First-principles data

crystal; symmetry; system; method; remark; result; experimental value
ZnSe; Fm-3m; +2% biaxial strain in the (001) plane; HSE03; -; lowest optical phonon at the zone centre (negative if imaginary) -72.33 cm⁻¹; -
HfCuZn; P-6m2; -; PBEsol; -; "resistivity times mean free path, ρλ (in the basal plane) 14.11 10⁻¹⁶ Ω m²; resistivity times mean free path, ρλ (along c) 5.130 10⁻¹⁶ Ω m²"; -
HfTiVSi6; Cm; -; PBEsol; -; bulk modulus 153 GPa; -
BeHgS2; Cm; -; DD-RSH-CAM; -; calculated band gap 2.53 eV; -
HfGaAl; Pmma; -; r²SCAN+SOC; -; density of states within about 0.2 eV of the Fermi level 0.405 states/eV per atom; -
GaAl4N5; Immm; -; r2SCAN; without LO-TO splitting; highest zone-center phonon 803 cm-1; -
MgSO4; I4_1/amd; -; HSE06; -; calculated smallest direct gap 7.953 eV; -
Mg2AuAg; I-4m2; -; PET-OMAD-S (machine-learned potential); -; lowest optical phonon at the zone centre (negative if imaginary) 93.68 cm⁻¹; -
ScInW2O8; P-3m1; at 4 GPa; r2SCAN; -; volume 16.5 Å³/atom; -
YNbO4; F-43m; -; BEEF-vdW; -; formation energy -3.07 eV/atom; -
ordered Ga0.2Al0.8As0.8Sb0.2; I-4m2; -; PBEsol; -; formation energy -0.33 eV/atom; -
1T-HfSe2; P-3m1; uniaxial ε_[11-20] = -1.5%, ε⊥ = 0; CAM-B3LYP; -; calculated smallest direct gap 4.660 eV; unstrained HfSe2 (1T, P-3m1): smallest direct gap = 2.02 eV (reflectivity)